DFT results

## Fr2RbH3 (I4/mmm), -2% biaxial strain parallel to (100)
r2SCAN results
V/N: 31.2 Å³/atom

## BaSr2Pb3Se6 (C2/m)
HSE06 results
V/N: 31.2 Å³/atom

## GaSF (R3m)
BEEF-vdW results
V/N: 20.7 Å³/atom

## Hf5SnSe12 (F222)
PET-OMat-S (machine-learned potential) results
V/N: 26.6 Å³/atom

## GaAl2N3 (P4/nmm), +1.2% biaxial strain parallel to (110)
PET-OMat-S+D3(BJ) (machine-learned potential) results
V/N: 8.8 Å³/atom

## TaPt2 (Cmcm), +0.75% uniaxial deformation along [100]
optB88-vdW results
V/N: 16.5 Å³/atom
experiment: unstrained TaPt2 (Cmcm): volume 15.90 Å³/atom (diffraction)

## Rb3VSe4 (I-43m)
r2SCAN results
V/N: 35.1 Å³/atom

## NbCuIn2 (P4/mmm)
PBEsol results
V/N: 17.6 Å³/atom

## Zr2RhP (Amm2)
AM05 results
V/N: 17.2 Å³/atom

## GaAl2PBi2 (Imm2)
LDA results
V/N: 26.8 Å³/atom

## Pt5S3Se5Te2 (P3m1), at 8 GPa
r²SCAN+D3(BJ) results
V/N: 18.4 Å³/atom

## copper germanium selenide (Cc)
HISS results
V/N: 21.6 Å³/atom
experiment: volume 21.48 Å³/atom (293 K, diffraction)

## Mg2CdZnO4 (P-4m2), -0.5% uniaxial deformation along [001]
r2SCAN results
V/N: 12.8 Å³/atom

## molybdenum monoarsenide (P63/mmc)
HSE06 results
V/N: 15.8 Å³/atom

## BaSrMgTe3 (Cmcm)
PBEsol results
V/N: 35.4 Å³/atom

## LiC2O2 (C2/m)
vdW-DF3-opt1 results
V/N: 10.8 Å³/atom

## ZnScIrPt (F-43m)
r2SCAN results
V/N: 15.3 Å³/atom

## Zr2PdAl3 (R-3m), -1.5% uniaxial deformation along [1-100]
HSE06 results
V/N: 17.1 Å³/atom

## KBe2BO3F2 (R32), -1.5% biaxial strain parallel to (10-10)
rMS-RPBEl results
V/N: 12.7 Å³/atom
experiment: unstrained KBe2BO3F2 (R32): volume 11.78 Å³/atom (diffraction)

## tetragonal diplatinum silicide, -1% uniaxial deformation along [001]
HSE06 results
V/N: 15.3 Å³/atom
experiment: unstrained Pt2Si (I4/mmm): volume 15.49 Å³/atom (diffraction)

## rhombohedral sodium azide, R-3m starting geometry
HSE06 results
V/N: 14.9 Å³/atom

## Ca2NI (P63/mmc), +3% biaxial strain parallel to (10-10)
PBEsol results
V/N: 23.0 Å³/atom

## Cs2LiInCl6 (Fm-3m)
HSE06 results
V/N: 28.1 Å³/atom
experiment: Cs2LiInCl6 (R-3m): volume 28.02 Å³/atom (diffraction)

## ZrCu2SiGe (Cmcm)
r²SCAN+SOC results
V/N: 14.8 Å³/atom

## LaYCu2O2Te2 (P4mm)
HSE06 results
V/N: 19.6 Å³/atom

## VCo3Ga2 (Cmmm)
MACE-MPA-0 (machine-learned potential) results
remark: doubtful: it relaxed to a cell whose proportions differ from the given one's by over 8%
V/N: 12.0 Å³/atom

## beta-tin, +0.5% uniaxial deformation along [001]
PET-MAD-S 1.6 (machine-learned potential) results
V/N: 27.6 Å³/atom
experiment: unstrained Sn (I41/amd): volume 27.05 Å³/atom (diffraction)

## PdCu2 (C2/m), -1.2% uniaxial deformation along [100]
MACE-MPA-0 (machine-learned potential) results
V/N: 13.2 Å³/atom

## ScGeTe3 (P-31m)
rev-vdW-DF2 results
V/N: 30.9 Å³/atom

## LuZnGa2 (P4/mmm)
SevenNet-0 (machine-learned potential) results
V/N: 18.5 Å³/atom

## Sn3Si4C3 (R3m), +2% biaxial strain parallel to (0001)
HISS results
V/N: 18.0 Å³/atom

## ZrPd2Al (Immm)
r2SCAN results
V/N: 16.6 Å³/atom